First-principles data

## SrAs2O6 (P-31m), P = 4 GPa
LDA results
volume: 11.9 A^3/atom

## Fe8Co7Ni (P4/mmm)
EAM (force field) results
volume: 11.4 A^3/atom

## Mg2PCl (R3m)
r²SCAN+D3(BJ) results
volume: 24.4 A^3/atom

## TaW6 (C2/m)
CHGNet 0.3.0 (machine-learned potential) results
volume: 16.4 A^3/atom

## antiperovskite Sc3InN, -1% isotropic strain within the (001) plane
PBE results
volume: 17.6 A^3/atom
lab value: unstrained Sc3InN (Pm-3m): volume 17.60 Å³/atom (diffraction)

## ordered Hf0.5Ti0.5B (Pmc21), -3% isotropic strain within the (001) plane
PET-OMat-S (machine-learned potential) results
volume: 11.3 A^3/atom

## CSi3 (P-3m1)
PET-OMAD-S (machine-learned potential) results
volume: 14.5 A^3/atom

## Zn2HfSnO6 (R3), -1% isotropic strain within the (0001) plane
PBEsol results
volume: 11.3 A^3/atom

## Na3AsSe3 (P213)
PBE results
volume: 26.0 A^3/atom

## Au2PbGeSe4 (I-4)
PET-OMat-S (machine-learned potential) results
volume: 29.1 A^3/atom

## SrAgVF6 (P-31c)
PBE+U results
volume: 16.5 A^3/atom

## Mg3ZnCd2S3Se3 (Cm), uniaxial strain ∥ [010]: -3%
r2SCAN results
volume: 24.4 A^3/atom

## antifluorite Mg2Pb
PBEsol results
volume: 27.0 A^3/atom
lab value: volume 26.62 Å³/atom (diffraction)

## TlYCdN2 (Pmm2)
AM05 results
volume: 21.6 A^3/atom

## MgCd2 (C2/m), +2% isotropic strain within the (001) plane
MACE-MPA-0 (machine-learned potential) results
volume: 22.3 A^3/atom

## MoReS2Te2 (P3m1), -3% biaxial strain in the (0001) plane
PBE+D3(BJ) results
volume: 19.2 A^3/atom

## Ag2Au2TeSe (Amm2)
vdW-DF results
volume: 27.7 A^3/atom

## Sn2Al (I4/mmm)
PBE results
volume: 24.2 A^3/atom

## diamond cubic Si (Fd-3m)
GFN1-xTB (tight binding) results
volume: 22.0 A^3/atom
lab value: volume 20.02 Å³/atom (diffraction)

## KNaFe2F7 (Imm2)
PBE+U results
volume: 14.3 A^3/atom

## Li3Ga2 (R-3m)
MACE-MPA-0 (machine-learned potential) results
volume: 15.1 A^3/atom
lab value: volume 15.30 Å³/atom (diffraction)

## Ga2Al2NAs3 (P-4m2)
PET-OMAD-S (machine-learned potential) results
volume: 18.8 A^3/atom

## cubic PbTiO3 (Pm-3m), started as Pm-3m
MACE-MPA-0 (machine-learned potential) results
volume: 12.6 A^3/atom
lab value: PbTiO3 (P4mm): volume 12.62 Å³/atom (298 K, diffraction)

## FeIr6Co (P4/mmm)
PBE results
remark: not the ground state; doubtful
volume: 13.8 A^3/atom

## AuZr2 (I4/mmm)
PET-OMAD-S (machine-learned potential) results
volume: 20.5 A^3/atom
lab value: volume 20.52 Å³/atom (diffraction)

## Nb (Im-3m), at 2 GPa
SCAN results
volume: 17.6 A^3/atom
lab value: Nb (Im-3m) at ambient pressure: volume 17.98 Å³/atom (diffraction)

## ordered Ge0.2Si0.8 (R3m), +1% isotropic strain within the (10-10) plane
Tersoff (force field) results
volume: 20.8 A^3/atom

## Sr2TiRuO6 (I4/m)
MACE-MPA-0 (machine-learned potential) results
volume: 12.5 A^3/atom

## gray selenium (Se), -1.6% isotropic strain within the (10-10) plane
PBEsol+D3(BJ) results
volume: 22.1 A^3/atom
lab value: unstrained Se (P3221): volume 27.10 Å³/atom (diffraction)

## InGaB2N4 (P-42m)
WC results
volume: 9.2 A^3/atom

## Al3Fe (Pm-3m)
PBE results
remark: doubtful
volume: 13.7 A^3/atom

## Hf2ZrNiSi4 (Pm), uniaxial strain ∥ [010]: +1%
PBEsol results
volume: 15.9 A^3/atom